First-principles data

## CdPb₃S₄ in #221
LDA results
average volume per atom: 23.9 Å³ per atom

## In2Bi2S2SeTe3 in Imm2
MACE-MPA-0 (machine-learned potential) results
average volume per atom: 29.5 Å³ per atom

## Au₄As₄SeS₃ in #1
rev-vdW-DF2 results
average volume per atom: 22.5 Å³ per atom

## MnFe4Co6Ge in Imm2
r²SCAN results
average volume per atom: 11.6 Å³ per atom

## SbS2 in C2/m
MACE-MPA-0+D3(BJ) (machine-learned potential) results
average volume per atom: 23.0 Å³ per atom

## YScMn₂CSi₂ in #8
r²SCAN results
average volume per atom: 15.0 Å³ per atom

## SrPo in Fm-3m
PET-MAD-S 1.6 (machine-learned potential) results
average volume per atom: 39.6 Å³ per atom
experimental value: volume = 39.23 Å³/atom (diffraction)

## Ba₂Sr₂SeTe₃ in #65
r²SCAN results
average volume per atom: 39.2 Å³ per atom

## RbCdBiBr5Cl in P1
GGA-PBEsol results
average volume per atom: 36.8 Å³ per atom

## GaAl₄P₄As in #44
HSE06 results
average volume per atom: 20.9 Å³ per atom

## Lu₂AlGaC₂ in #6
HSE06 results
average volume per atom: 15.3 Å³ per atom

## BaRh₂Ga₅ in #12
HSE06 results
average volume per atom: 19.9 Å³ per atom